DFT results

Ho2O2Te (space group I4/mmm)
functional: HSE
remark: 4f levels left out
theoretical smallest direct band-gap energy E_g,dir: 2.95 eV
theoretical band gap including spin-orbit coupling: 1.55 eV

Mg2SrO3 (space group Immm)
functional: r²SCAN
theoretical smallest direct band-gap energy E_g,dir: 4.09 eV

BaSrSiS4 (space group P21/m)
functional: HSE
theoretical smallest direct band-gap energy E_g,dir: 4.03 eV

PtBaH4 (space group Immm)
functional: r²SCAN
theoretical smallest direct band-gap energy E_g,dir: 2.59 eV

beta-yttrium disilicate (space group C2/m)
functional: HSE
theoretical smallest direct band-gap energy E_g,dir: 6.60 eV

spinel Sc2ZnO4
functional: HSE
theoretical smallest direct band-gap energy E_g,dir: 4.88 eV

silver thiophosphate (space group Pmn21)
functional: HSE
theoretical smallest direct band-gap energy E_g,dir: 2.21 eV
theoretical band gap including spin-orbit coupling: 2.20 eV
ρ: 4.56 g cm⁻³
ΔE vs. competing phases: -30 meV atom⁻¹
expt.: optical gap 2.43 eV (at room temperature, by diffuse reflectance), band gap 2.43 eV (powder, diffuse reflectance)

CdI2-type zirconium diselenide
functional: HSE
theoretical smallest direct band-gap energy E_g,dir: 1.80 eV
theoretical band gap including spin-orbit coupling: 0.81 eV
expt.: smallest direct gap 1.61 eV, band gap 1.18 eV

Li2O (space group Fm-3m)
functional: HSE
theoretical smallest direct band-gap energy E_g,dir: 7.22 eV

AlGaSb2 (space group R3m)
functional: HSE
theoretical smallest direct band-gap energy E_g,dir: 1.05 eV
theoretical band gap including spin-orbit coupling: 0.82 eV

ZrGe2O6 (space group P42/mnm)
functional: r²SCAN
theoretical smallest direct band-gap energy E_g,dir: 3.24 eV

Cs3Co2F9 (space group C2/c)
functional: HSE
theoretical smallest direct band-gap energy E_g,dir: 4.11 eV
ρ: 4.14 g cm⁻³
ΔE vs. competing phases: -6 meV atom⁻¹

CdBaS2 (space group Pmc21)
functional: HSE
theoretical smallest direct band-gap energy E_g,dir: 2.36 eV
theoretical band gap including spin-orbit coupling: 2.34 eV

FeCoBi2O6 (space group Cm)
functional: HSE
theoretical smallest direct band-gap energy E_g,dir: 3.25 eV
ρ: 7.77 g cm⁻³
ΔE vs. competing phases: 27 meV atom⁻¹

Ba3IrO6 (space group C2/m)
functional: HSE
theoretical smallest direct band-gap energy E_g,dir: 2.05 eV

wolframite-type nickel molybdate (space group P2/c)
functional: HSE
theoretical smallest direct band-gap energy E_g,dir: 3.50 eV
ρ: 5.73 g cm⁻³
ΔE vs. competing phases: 27 meV atom⁻¹
expt.: band gap 1.7 eV (polycrystal, 295 K, optical reflectance edge)

LiB6C (space group Amm2)
functional: HSE
theoretical smallest direct band-gap energy E_g,dir: 2.34 eV

NiCu2SiO5 (space group C2/m)
functional: r²SCANh
theoretical smallest direct band-gap energy E_g,dir: 2.70 eV
ρ: 4.86 g cm⁻³
ΔE vs. competing phases: 21 meV atom⁻¹

Re2SeS3 (space group P-1)
functional: HSE
theoretical smallest direct band-gap energy E_g,dir: 1.76 eV

B6As (space group R-3m)
functional: HSE
theoretical smallest direct band-gap energy E_g,dir: 3.55 eV
expt.: B6As (R-3m): smallest direct gap 3.46 eV (film, room-temperature spectroscopic ellipsometry)

CdAlSbTe (space group R3m)
functional: HSE
theoretical smallest direct band-gap energy E_g,dir: 1.70 eV

Cr3GaMg2S8 (space group R-3m)
functional: HSE
theoretical smallest direct band-gap energy E_g,dir: 2.38 eV

cubic zinc nitride
functional: r²SCANh
theoretical smallest direct band-gap energy E_g,dir: 0.77 eV
ρ: 6.53 g cm⁻³
ΔE vs. competing phases: -39 meV atom⁻¹
expt.: density 6.22 g/cm³ (cubic D5_3 type); Zn3N2 (Ia-3): band gap 0.99 eV (film, optical gaps extrapolated to remove the Moss-Burstein shift)

agmantinite (SnMnAg2S4)
functional: HSE
theoretical smallest direct band-gap energy E_g,dir: 1.78 eV
theoretical band gap including spin-orbit coupling: 1.78 eV
ρ: 4.47 g cm⁻³
ΔE vs. competing phases: -16 meV atom⁻¹
expt.: density 4.574 g/cm³ (agmantinite, orthorhombic, natural mineral, from X-ray cell); SnMnAg2S4 (monoclinic): band gap 2.0 eV